First-principles data

Calculations on MgHg2Te3 (space group P-3m1, trigonal) (in the unit cell of CdHg2Te3) with GGA-PBEsol yield a theoretical band gap of 0.00 eV. Calculations on carbon dioxide phase III (-1.2% [100] uniaxial strain) with LDA yield a theoretical band gap of 6.32 eV. Calculations on BaCa3Se4 (space group Imma, orthorhombic) with PET-OMAD-S (machine-learned potential) yield a V/N of 28.1 Å³/atom. Calculations on CsCd4N2As (space group P4/mmm, tetragonal) with PET-MAD-S 1.6 (machine-learned potential) yield a bulk modulus K of 42 GPa. Calculations on AlGaN2 (space group P-3m1) with LDA yield an orientationally averaged effective hole mass (harmonic average) of 0.782 m0. With GGA-PBEsol, we obtain for LaRuCoSi2 (space group I-4m2, tetragonal) a V/N of 16.5 Å³/atom. Calculations on Ti5Ni4Al (space group P4/mmm, tetragonal) with r²SCAN+rVV10 yield a DOS near EF (about ±0.2 eV) of 1.095 states/eV per atom. With GLLB-SC, we obtain for Sn3S2Se4 (space group P3m1, trigonal) an orientationally averaged effective hole mass (harmonic average) of 0.626 m0. With HSE06+D3, we obtain for CH3N3O2S (space group P-1) (+3% uniaxial strain along [001], other dimensions held) a theoretical band gap of 5.83 eV. With optB86b-vdW, we obtain for VAu4 (space group C2/m) a DOS near EF (about ±0.4 eV) of 0.753 states/eV per atom and a largest local magnetic moment (spin contribution) of 1.947 μB. In the lab, VAu4 (I4/m) shows an ordered moment of 1 μB (for V, pulsed-field magnetization). Calculations on In8As7Sb (space group I-42m, tetragonal) with SOGGA yield a V/N of 28.7 Å³/atom. With r²SCAN, we obtain for BaSrGa2 (space group P-1, triclinic) (ordered, space group P-1, 67% unlike pairs) (remark: doubtful: the cells may differ in a second way, such as a distortion that only some of them made, so their differences needn't come from the stated change) a mass density of 4.101 g/cm^3. With LDA, we obtain for V2AgO6 (space group P-1, triclinic) a magnetic moment of 0.09 μB per atom. Calculations on FeSb2O6 (space group P42/mnm) with r²SCAN yield a V/N of 11.5 Å³/atom. Calculations on bcc vanadium (under biaxial strain of -2% in the (111) plane) with MEAM (force field) yield a V/N of 13.7 Å³/atom. Experimentally, unstrained V (Im-3m) has a volume of 13.86 Å³/atom (diffraction). With HSE, we obtain for Co2AuSn4 (space group R-3m, rhombohedral) (pressure: 2.5 GPa) a theoretical band gap of 0.00 eV.